Simulation summary

Calculations on LaAu2Si2 (I4/mmm) with r²SCAN yield a density of 9.99 g/cm³, an energy above competing phases of -34 meV/atom, a cohesive energy of 4.70 eV/atom and a states at Fermi level of 0.26 per eV per atom.
With HSE06, we obtain for CdHg$_2$Te$_2$Se (#156) a calculated band gap of 0.17 eV.
With r²SCAN, we obtain for Ti3Ir3Al2 (R-3m) a largest atomic moment of 0.35 μB, a magnetisation of 0.16 T, a size of the spin polarisation at Fermi level of 22 % and a lead of parallel spins over the best other order of 7 meV per magnetic atom.
With HSE06+D3, we obtain for Na2ZrI6 (R-3) a magnetic moment of 0.00 μB/atom.
With r²SCAN+rVV10, we obtain for PbGe$_3$Te$_4$ (#221) a formation energy of -0.07 eV/atom.
With HSE06, we obtain for Sb$_2$Se$_2$S (#166) a calculated least direct gap of 0.36 eV and a calculated band gap with spin-orbit coupling of 0.24 eV. Measurements on Sb2Se2S (alloy, Pnma) find a band gap of 1.25 eV (nanostructure, optical absorption).
Calculations on V$_5$Ge (#65) with LDA yield a volume of 12.7 Å³/atom.
Calculations on Zn3(AsO4)2 (P21/c) with r²SCAN yield a volume of 13.3 Å³/atom. Measurements on it find a volume of 13.25 Å³/atom (diffraction).
With the study of doping limits (r²SCAN, against HSE06's band edges), we obtain for rocksalt strontium sulfide (#225) a n-type doping limit below the conduction-band bottom of -1.39 eV, a p-type doping limit above the valence-band top of -0.37 eV and a higher doping limit of -0.37 eV.
With r²SCAN+rVV10, we obtain for Ba7TiN6 (Pbcn) a bulk modulus of 59 GPa.
With LDA, we obtain for the (10-10) facet of ZnTi$_2$C MAX phase a surface energy of 1.85 J/m2.
Calculations on CsTbSe4 (P4/nbm) with HSE06 (remark: 4f levels left out) yield a calculated band gap of 1.27 eV.